HSE06 run on HgU2O7 in R3m finished: computed band gap = 3.13 eV
HSE06 run on MgSnF4 in C2/c finished: computed band gap = 4.53 eV
HSE06+D3 run on BaSbI in P21/m finished: computed band gap = 0.36 eV
r2SCAN+rVV10 run on ScHI2 in Immm finished: computed band gap = 1.86 eV
r²SCAN run on LaNiSbH2 in P6_3/mmc finished: computed band gap = 0.00 eV
r2SCAN+rVV10 run on chalcopyrite CuGaS2 in I-42d finished: computed band gap = 1.28 eV [observed: band gap 2.5 eV (10 K, free-exciton photoluminescence)]
r2SCAN+rVV10 run on Sr2PdZnSb2 in P-6m2 finished: computed band gap = 0.00 eV
DD-r2SCANH with spin-orbit coupling run on LuCuS2 in P2_1/c finished: computed band gap = 2.41 eV